DFT results

Hf2TaNbGe2 (space group P-4m2, No. 115) by GGA-PBEsol -> electronic density of states near the Fermi level (within about 0.2 eV) 0.360 states/eV per atom, isotropic shear modulus μ (Hill approximation) 54.37 GPa, Hill Young's modulus E_H 147.2 GPa, C11 206.9 GPa, C12 199.8 GPa, C13 88.06 GPa
Mo3Ir (space group Pm-3n, No. 223), pressure: 5 GPa by HSE -> electronic density of states near the Fermi level (within about 0.2 eV) 0.802 states/eV per atom
NbV2Zn3 (space group C2/m, No. 12) by HSE -> electronic density of states near the Fermi level (within about 0.2 eV) 0.457 states/eV per atom
Cu2Sb-type MnAlGe (space group P4/nmm), +2% biaxial strain in the (110) plane by rev-vdW-DF2 -> electronic density of states near the Fermi level (within about 0.2 eV) 0.598 states/eV per atom, near-E_F spin polarization -22.00 %, maximum site-projected spin moment 1.979 Bohr magnetons, strain energy E_s 9.265 meV/atom, half-trace of the in-plane stress tensor (compression negative) 4.839 GPa; vs experiment: unstrained MnAlGe (P4/nmm): ordered moment 1.4 μB (powder, for Mn, neutron diffraction)